DFT results

[LAK] TaWN2 (Pmm2): average DOS within approximately ±0.4 eV of the Fermi level = 0.385 states/eV per atom
[PBEsol+U] manganese metagermanate (R3c), at 7.5 GPa (remark: not the ground state): maximum site-projected spin moment = 4.624 Bohr magnetons [measured: MnGeO3 (orthopyroxene (enstatite type), Pbca) at ambient pressure: ordered moment 4.27 μB (for Mn, 4.2 K, first Mn sublattice, neutron diffraction)]
[PBE+D3] ordered InTe0.25Se0.5S0.25 (P3m1): heat of formation = -0.52 eV/atom
[DFT (PBE)] ordered Cd0.5Zn0.5Se (P3m1), constrained to the CdZnS2 lattice (remark: doubtful): orientationally averaged electronic relative permittivity εr,∞ = 7.210
[DFT-LDA] Fe5Ni3 (Cmmm), +2.4% biaxial strain in the (100) plane (remark: doubtful): computed bandgap energy = 0.00 eV
[DFT (PBEsol)] cesium sodium scandium chloride (P4/mmm), at 8 GPa (remark: doubtful): reciprocal of the direction-averaged inverse hole effective mass = 1.703 m_0
[DFT (PBEsol)] GaPN2O (Cm), +3% equibiaxial strain in (001), other strain components zero: strain energy = 21.25 meV atom⁻¹, average in-plane stress (σxx + σyy)/2 (tensile > 0) = 9.309 GPa
[DFT (PBE)] SrCoOS (Pmmm), at 4 GPa: maximum first-shell bond length around sulfur = 2.219 angstrom, dilatation ΔV/V = -5.526 %
[PET-OMat-S (machine-learned potential)] klockmannite cupric selenide (P6_3/mmc), ε = +2.4% along [0001], all other strain components zero: strain energy = 4.103 meV atom⁻¹, stress along the uniaxial loading direction (positive for tension) = 2.632 GPa
[r2SCAN meta-GGA] Y4IrCuZn2 (R-3m): calculated density = 7.217 g cm⁻³, mean NN distance = 2.993 angstrom, cell parameter a = 4.939 angstrom, c lattice constant = 24.25 angstrom, mean radius of the first coordination shell around the yttrium site = 3.146 angstrom
[PET-OMat-S (machine-learned potential)] Ac2ZnGe (Fm-3m): lowest optical phonon frequency at Γ (imaginary shown as negative) = 87.98 cm^-1
[SevenNet-0 (machine-learned potential)] LaTiO2Se (P4/mmm): Voigt–Reuss–Hill shear modulus = 44.72 GPa, E_Hill = 121.4 GPa, c11 = 262.7 GPa, c12 = 180.1 GPa, c13 = 63.67 GPa, c33 = 193.2 GPa
[rev-vdW-DF2] Hf2SeSCl4 (P4/mmm): electron effective mass m* = 0.55 m_0
[DFT (PBEsol)] β-Ge3N4 (P63/m), +0.75% uniaxial strain along [1-100]: c lattice constant = 3.082 angstrom, calculated density = 5.232 g cm⁻³, mean NN distance = 1.839 angstrom, d_min(Ge–first shell) = 1.837 angstrom, maximum first-shell bond length around germanium = 1.854 angstrom, strain averaged over the two transverse directions = -0.227 % [measured: unstrained Ge3N4 (P63/m): a = 8.038, c = 3.074 Å (powder); unstrained Ge3N4 (rhombohedral, R-3): density 5.29 g/cm³ (X-ray)]
[PBE+D3(BJ)] WTaS2Se2 (P-6m2), +2.25% [11-20]/[0001] shear strain: mean NN distance = 2.501 angstrom, d_min(S–first shell) = 2.435 angstrom, maximum first-shell bond length around sulfur = 2.437 angstrom
[DFT-LDA] CsCaH3 (Pm-3m), -1% biaxial strain in the (111) plane: lowest optical phonon frequency at Γ (imaginary shown as negative) = 115.8 cm^-1, orientationally averaged electronic relative permittivity εr,∞ = 3.875, zero-frequency electronic refractive index (directional average) = 1.969, linear birefringence (e-ray index minus o-ray index) = -0.003